Simulation summary

* In2O3 [No. 60], +2.4% shear, axes [001] and [010]: r2SCAN meta-GGA (remark: doubtful) orientationally averaged effective hole mass (harmonic average) 2.388 m_e
* Sr2Ca2MgCdP4 [Cm], +2% uniaxial strain along [100]: GGA-PBEsol orientationally averaged effective hole mass (harmonic average) 0.365 m_e, total energy per atom referenced to zero strain 1.954 meV per atom, uniaxial stress (+ tensile, − compressive) 1.336 GPa
* AuGaSTe [No. 9]: WC orientationally averaged effective hole mass (harmonic average) 0.639 m_e
* In2AlGa2P4As [Cm]: r2SCAN meta-GGA orientationally averaged effective hole mass (harmonic average) 0.345 m_e
* WSe2 [P-6m2], -1.5% biaxial strain in the (0001) plane: r2SCAN+D3(BJ) orientationally averaged effective hole mass (harmonic average) 1.011 m_e, total energy per atom referenced to zero strain 7.330 meV per atom, mean in-plane stress (negative in compression) -3.722 GPa [experiment: WSe2 (2H (Bernal-stacked) bilayer, P63/mmc): hole mass 0.38 m_e (few layers, 2 layers, scanning SET compressibility)]
* C10H6Se2 [No. 2]: r2SCAN+D3(BJ)+SOC orientationally averaged effective hole mass (harmonic average) 2.558 m_e
* KIF6 [No. 166]: GGA-PBEsol (remark: doubtful) orientationally averaged effective hole mass (harmonic average) 4.199 m_e
* La2PbHfO6 [R3]: TASK orientationally averaged effective hole mass (harmonic average) 2.699 m_e
* Zn3STe2 [No. 156], under uniaxial strain of -0.5% in the [1-100] direction: GLLB-SC orientationally averaged effective hole mass (harmonic average) 0.301 m_e
* ordered Hf0.5Ti0.5O2 [No. 6]: TASK orientationally averaged effective hole mass (harmonic average) 1.345 m_e
* Na5CuO2Te [No. 123], +1.2% shear, axes [100] and [001]: r2SCAN meta-GGA (remark: doubtful: the cell may not be fully relaxed) orientationally averaged effective hole mass (harmonic average) 1.282 m_e
* PtTe2O8 [No. 12]: r2SCAN+rVV10 orientationally averaged effective hole mass (harmonic average) 3.486 m_e
* CaGeSe2 [No. 227]: vdW-DF3-opt2 orientationally averaged effective hole mass (harmonic average) 1.004 m_e, shear modulus (VRH average) 35.70 GPa, Hill-averaged Young's modulus 88.19 GPa, C11 139.4 GPa, C12 13.61 GPa
* tetragonal tungsten bronze K0.6Li0.4NbO3 [No. 127], +3% biaxial strain parallel to (110): GGA-PBEsol orientationally averaged effective hole mass (harmonic average) 1.998 m_e, total energy per atom referenced to zero strain 25.24 meV per atom, mean in-plane stress (negative in compression) 10.09 GPa
* ordered AlSe0.5S0.5, two-dimensional crystal, using the Ga2SeS cell parameters: LDA+SOC orientationally averaged effective hole mass (harmonic average) 2.442 m_e
* Rh2I5Br [Cm]: rev-vdW-DF2 (remark: doubtful) orientationally averaged effective hole mass (harmonic average) 2.503 m_e
* Mg3Cd5S8 [R3m]: GGA-PBEsol orientationally averaged effective hole mass (harmonic average) 0.460 m_e
* RbKLiAs [No. 11]: SOGGA (remark: doubtful) orientationally averaged effective hole mass (harmonic average) 3.386 m_e
* coesite (SiO2) [C2/c], -0.8% biaxial strain in the (010) plane: r2SCAN meta-GGA orientationally averaged effective hole mass (harmonic average) 3.400 m_e, total energy per atom referenced to zero strain 1.421 meV per atom, mean in-plane stress (negative in compression) -2.024 GPa
* 2H beta-CuCNS, +3.38% shear, axes [0001] and [11-20]: GGA-PBEsol orientationally averaged effective hole mass (harmonic average) 0.721 m_e, total energy per atom referenced to zero strain 0.531 meV per atom, shear component of the stress tensor 0.307 GPa
* ordered Hg0.375Mg0.625S0.875Se0.125 [No. 156]: GLLB-SC orientationally averaged effective hole mass (harmonic average) 0.471 m_e
* C4H12F4O2Se2Sn2 [No. 2], under uniaxial strain of +1.2% in the [100] direction: r2SCAN+D3(BJ) orientationally averaged effective hole mass (harmonic average) 2.263 m_e
* A-Gd2O3: r2SCAN meta-GGA orientationally averaged effective hole mass (harmonic average) 1.022 m_e, highest spin moment of any atom 6.750 μ_B
* Li2HgGeS2Se2 [Fmm2]: r2SCAN meta-GGA (remark: doubtful) orientationally averaged effective hole mass (harmonic average) 1.083 m_e
* CuBS2 [No. 4], +1.5% axial strain along [001] at fixed cross-section: v2-sregTM (remark: doubtful) orientationally averaged effective hole mass (harmonic average) 1.794 m_e
* ordered Ta1.5Nb0.5O5 [No. 8], biaxially strained by +1.6% in the (001) plane, cell otherwise fixed: GGA-PBEsol (remark: doubtful) orientationally averaged effective hole mass (harmonic average) 2.265 m_e
* ordered BCl0.5Br2.5 [No. 6]: rev-vdW-DF2 (remark: doubtful) orientationally averaged effective hole mass (harmonic average) 2.246 m_e
* CaCdMo2O8 [I-4]: r2SCAN meta-GGA (remark: doubtful) orientationally averaged effective hole mass (harmonic average) 2.245 m_e
* wurtzite BP [P63mc], +2.25% shear strain between [1-100] and [11-20]: DFT-LDA orientationally averaged effective hole mass (harmonic average) 0.372 m_e, total energy per atom referenced to zero strain 3.234 meV per atom, shear component of the stress tensor 4.060 GPa
* AgBi2S3Cl [No. 11], -2% biaxial strain parallel to (001): GGA-PBEsol orientationally averaged effective hole mass (harmonic average) 0.483 m_e, total energy per atom referenced to zero strain 4.410 meV per atom, mean in-plane stress (negative in compression) -1.509 GPa
* AuTaBr6 [No. 148], pressure: 4 GPa: mTASK (remark: doubtful) orientationally averaged effective hole mass (harmonic average) 0.623 m_e
* C4Br2F6Te [C2/c]: r2SCAN+D4 orientationally averaged effective hole mass (harmonic average) 2.424 m_e